{"compound": "SnHfSr2O6", "space_group": "P4/mmm, No. 123", "method": "DFT (PBE)", "calculated band gap [eV]": 3.02}
{"compound": "PbSrAsI", "space_group": "Pmm2, No. 25", "system": "pressure: 1.5 GPa", "method": "DFT (PBEsol)", "remark": "doubtful: the gap is so narrow that the bands may be crossed or inverted", "calculated band gap [eV]": 0.14}
{"compound": "cubic HfO2", "space_group": "Fm-3m", "method": "GW (G0W0 from PBE)", "calculated band gap [eV]": 5.27, "observed": "HfO2 (phase not stated): band gap 5.8 eV (approximate)"}
{"compound": "ScHfMg2Ca2Ge4", "space_group": "Amm2, No. 38", "system": "(001) biaxial strain, ε = -0.8%", "method": "PBEsol+SOC", "calculated band gap [eV]": 0.00}
{"compound": "SbGaSe2Te", "space_group": "Pm, No. 6", "method": "PBE+D3(BJ)", "calculated band gap [eV]": 0.00}
{"compound": "ScCu3Se3", "space_group": "R-3", "method": "mBJ", "calculated band gap [eV]": 1.19}
{"compound": "ReNaO4", "space_group": "I41/a, No. 88", "system": "(001) biaxial strain, ε = +3.6%", "method": "HSE06@PBE", "calculated band gap [eV]": 5.29}
{"compound": "Sn2S3Se", "space_group": "Imm2", "system": "+0.75% biaxial strain in the (001) plane", "method": "optB86b-vdW", "calculated band gap [eV]": 0.74}
{"compound": "InNaCs2Cl6", "space_group": "Fm-3m, No. 225", "system": "(001) biaxial strain, ε = -1.6%", "method": "DFT (PBE)", "calculated band gap [eV]": 3.22, "observed": "unstrained InNaCs2Cl6 (Fm-3m): optical gap 4.9 eV (powder, UV-vis absorption)"}
{"compound": "TiWCr2C2", "space_group": "P4mm", "system": "+1.5% uniaxial strain along [110]", "method": "vdW-DF-cx", "calculated band gap [eV]": 0.00}
{"compound": "ReVSe4", "space_group": "P-6m2, No. 187", "system": "in the unit cell of WReSe4", "method": "DFT (LDA)", "calculated band gap [eV]": 0.00}
{"compound": "Bi5SbSe4Te5", "space_group": "Cm, No. 8", "system": "(001) biaxial strain, ε = +2.4%", "method": "HSE06@PBE", "remark": "doubtful: the gap is so narrow that the bands may be crossed or inverted", "calculated band gap [eV]": 0.14}
{"compound": "phoenicochroite (Pb2CrO5)", "system": "+1.6% strain along the [100] axis, no transverse cell relaxation", "method": "hybrid DFT (HSE06)", "calculated band gap [eV]": 2.80, "observed": "Pb2CrO5 (C2/m): band gap 2.2 eV (film, spectral photoconductivity)"}
{"compound": "NiTiSi4", "space_group": "R-3m, No. 166", "system": "uniaxial strain ε = +1% along [11-20]", "method": "DFT (PBE)", "calculated band gap [eV]": 0.00}
{"compound": "LuYLa2O6", "space_group": "Pm, No. 6", "method": "MS2", "calculated band gap [eV]": 4.15}
{"compound": "Ge2BiSb3Te4Se4", "space_group": "Cm", "method": "hybrid DFT (HSE06)", "remark": "doubtful: the step to a band edge, which was taken from another method's bands, may not hold here", "calculated band gap [eV]": 0.00}